{"formula": "delafossite CuInO2", "xc": "PBE0", "computed band gap Eg [eV]": 2.44}
{"formula": "rock-salt OU", "case": "on the r2SCAN+U structure", "xc": "HISS", "computed band gap Eg [eV]": 0.00}
{"formula": "LiSrBO3", "sg": "P21/c", "case": "on the r2SCAN structure", "xc": "r2SCANh", "computed band gap Eg [eV]": 6.02, "experiment": "LiSrBO3 (P21/c): optical gap = 5.81 eV (powder, sol-gel phosphor host, Gd-doped samples studied, diffuse reflectance)"}
{"formula": "alpha-MnS", "sg": "Fm-3m", "case": "on the r2SCAN structure", "xc": "G0W0 from HSE06", "computed band gap Eg [eV]": 3.48}
{"formula": "lacunar spinel GaV4Se8", "sg": "F-43m", "xc": "r2SCAN meta-GGA", "computed band gap Eg [eV]": 0.00, "experiment": "band gap = 0.17 eV (cubic lacunar spinel, single crystal, 300 K, infrared reflectivity)"}
{"formula": "rock-salt SmTe", "case": "4f electrons in the valence, on the r2SCAN+U structure", "xc": "CAM-B3LYP", "computed band gap Eg [eV]": 3.80, "experiment": "band gap = 0.65 eV"}
{"formula": "Ag7P3PbS12", "sg": "P2_1/c, monoclinic", "xc": "PBE0", "remark": "it relaxed far from the starting structure", "computed band gap Eg [eV]": 3.54, "experiment": "Ag7P3PbS12 (monoclinic): band gap = 2.09 eV"}
{"formula": "bromargyrite (AgBr)", "case": "on the r2SCAN structure", "xc": "HSE06 hybrid DFT", "computed band gap Eg [eV]": 2.02, "experiment": "band gap = 2.5 eV (powder, UV-vis diffuse reflectance)"}